Compound & Symmetry & Case & Functional & Mean atomic volume [Å^3/atom] & experiment \\
\hline
GaP & P63/mmc & at 2 GPa & optB88-vdW & 17 & GaP (F-43m) at ambient pressure: volume = 20.24 Å³/atom (diffraction) \\
cubic PdGa2F6 & Fm-3m & - & SevenNet-l3i5 (machine-learned potential) & 14 & - \\
β-Ga2Se3 & Cc & - & r2SCAN & 25 & volume = 24.56 Å³/atom (diffraction) \\
zinc-blende HgSe & F-43m & -1.5% uniaxial strain along [111] & PBEsol+D3(BJ) & 28 & unstrained HgSe (F-43m): volume = 28.15 Å³/atom (diffraction) \\
orthorhombic TaRu3RhAl3 & Amm2 & - & PBEsol & 14 & - \\
orthorhombic MoPt & Amm2 & - & OFR2 & 15 & - \\
NbPd2 & Immm & - & PBEsol & 15 & - \\
cubic BaF2 & - & initial space group C2/m & PET-OMAD-S (machine-learned potential) & 19 & volume = 19.86 Å³/atom (diffraction) \\
rhombohedral Rb3Sc2AlSb3H3 & R3 & - & r2SCAN & 30 & - \\
tetragonal HfTiTa2Ge2 & P4mm & - & r2SCAN & 18 & - \\
orthorhombic FeS2 & - & - & PBEsol & 13 & volume = 13.61 Å³/atom (diffraction) \\
tetragonal CuAl4 & I4/mmm & - & SCAN & 15 & - \\
hexagonal Sc3CoAl3Ga2 & P-62m & - & HSE12s & 17 & - \\
tetragonal KNa2AsO4 & I-42m & - & PBEsol & 15 & - \\
CaAuMgSi2 & I-4m2 & - & TPSS & 19 & - \\
trigonal Ca3SSe2 & P-3m1 & at 0.5 GPa & optPBE-vdW & 25 & - \\